Q: What does HSE06+D3(BJ) give for C14H10N4O4 in P-1, no. 2?
A: The volume is 10.5 Å³ per atom.
As measured, C14H10N4O4 (P-1) has a volume of 10.53 Å³/atom (298 K, diffraction).

Task: estimate the HSE12s result for Sc4HfTaCo6 in I4/mmm, no. 139.
Answer: volume 16.7 Å³ per atom

Q: What does PBEsol give for AgCr4MnSe8 in F-43m, no. 216?
A: The volume is 20.6 Å³ per atom.

Task: estimate the r2SCAN result for V3GeN in Cmcm, no. 63 (+3.6% isotropic strain within the (001) plane).
Answer: volume 12.2 Å³ per atom

Q: What does r2SCAN+rVV10 give for C10H10Au2Cl2N2Se2 in P-1, no. 2?
A: The volume is 13.3 Å³ per atom.

Q: What does MACE-MPA-0+D3(BJ) (machine-learned potential) give for C7H10O5 in P1, no. 1 (at 1 gigapascals)?
A: The volume is 8.8 Å³ per atom.
Experimentally, C7H10O5 (P1) at ambient pressure has a volume of 8.71 Å³/atom (100 K, diffraction).

Task: estimate the PBEsol result for CrB-type NbB in Cmcm (+3% biaxial strain in the (010) plane).
Answer: volume 11.7 Å³ per atom
When unstrained NbB (Cmcm) is measured, the volume is 11.39 Å³/atom (diffraction).

Q: What does SevenNet-l3i5 (machine-learned potential) give for LaRuSi2 in Cmcm?
A: The volume is 19.6 Å³ per atom.

Q: What does LDA give for ordered Sn0.2Ge0.8S0.6Te0.4 in R3m, no. 160 (remark: doubtful: it relaxed to a cell whose proportions differ from the given one's by over 8%)?
A: The volume is 22.8 Å³ per atom.

Q: What does r2SCAN+rVV10 give for MgGa6Al in P4/mmm, no. 123 (at 2.5 gigapascals)?
A: The volume is 16.6 Å³ per atom.

Q: What does HSE06 give for Ti3GaN2 in P63/mmc, no. 194 (at 10 gigapascals)?
A: The volume is 11.1 Å³ per atom.

Task: estimate the PET-OMAD-S (machine-learned potential) result for Lu2C2N4O in C2/c, no. 15 (-1.5% isotropic strain within the (001) plane).
Answer: volume 10.9 Å³ per atom

Q: What does r2SCAN give for ordered Ir2Mg0.5Zn0.5Al in I4/mmm, no. 139?
A: The volume is 13.7 Å³ per atom.

Q: What does r2SCAN+D4 give for C10H2F4O2S in P-1?
A: The volume is 11.6 Å³ per atom.
In experiments on C10H2F4O2S (P-1), the volume is 11.88 Å³/atom (120 K, diffraction).

Q: What does PET-MAD-S 1.6+D3(BJ) (machine-learned potential) give for Ba3Sc2Bi4 in C2/m, no. 12 (-0.75% isotropic strain within the (100) plane)?
A: The volume is 38.5 Å³ per atom.

Task: estimate the HSE06+D3 result for C4H6N6O3 in C2/c, no. 15.
Answer: volume 9.7 Å³ per atom
In the lab, it shows a volume of 9.76 Å³/atom (100 K, diffraction).

Q: What does HSE06 give for AgAuGa2Se4 in I-4, no. 82 (+2.25% [100] uniaxial strain)?
A: The volume is 24.9 Å³ per atom.

Q: What does vdW-DF3-opt2 give for ordered Sn0.5Si2.5N4 in I-4, no. 82?
A: The volume is 10.6 Å³ per atom.

Q: What does PET-OMat-S (machine-learned potential) give for CoNiV2Sb4 in P312, no. 149 (remark: doubtful: it relaxed to a cell whose proportions differ from the given one's by over 8%)?
A: The volume is 18.4 Å³ per atom.

Task: estimate the HSE06 result for Gd3Sn7 in Cmmm, no. 65.
Answer: volume 26.3 Å³ per atom
In experiments on it, the volume is 25.91 Å³/atom (diffraction).

Task: estimate the r2SCAN result for Co6Mg3Al2Si in Immm, no. 71.
Answer: volume 11.8 Å³ per atom

Task: estimate the r2SCAN result for PdSi4 in Ccce.
Answer: volume 15.3 Å³ per atom

Task: estimate the PBEsol result for Pt2NiSi3 in R3m, no. 160 (-1% isotropic strain within the (11-20) plane).
Answer: volume 15.1 Å³ per atom

Task: estimate the LDA result for TlCdCrI6 in P312.
Answer: volume 35.7 Å³ per atom

Q: What does PET-OMat-S (machine-learned potential) give for chalcopyrite CuGaTe2 in I-42d (-1.5% uniaxial strain along [100])?
A: The volume is 28.1 Å³ per atom.

Q: What does r2SCAN give for Li2ZnGeS4 in Pmn21, no. 31?
A: The volume is 19.9 Å³ per atom.
In experiments on Li2ZnGeS4 (Pc), the volume is 19.84 Å³/atom (296 K, diffraction).

Q: What does PET-OMat-S (machine-learned potential) give for TiCoSi in P-62m?
A: The volume is 13.0 Å³ per atom.

Q: What does HSE06+D3(BJ) give for C2N2O6S2 in C2/c, no. 15 (at 6 gigapascals)?
A: The volume is 10.5 Å³ per atom.

Task: estimate the r2SCAN result for CaCuZn2Se4 in I-42m (+2.4% uniaxial strain along [110]).
Answer: volume 25.0 Å³ per atom

Task: estimate the LAK result for W3Ir in Pm-3n.
Answer: volume 16.0 Å³ per atom

Q: What does PBEsol give for UNiP2 in P4/nmm (+1% biaxial strain in the (001) plane)?
A: The volume is 15.4 Å³ per atom.

Q: What does HSE06 give for BaCu2Ga5 in Immm?
A: The volume is 19.1 Å³ per atom.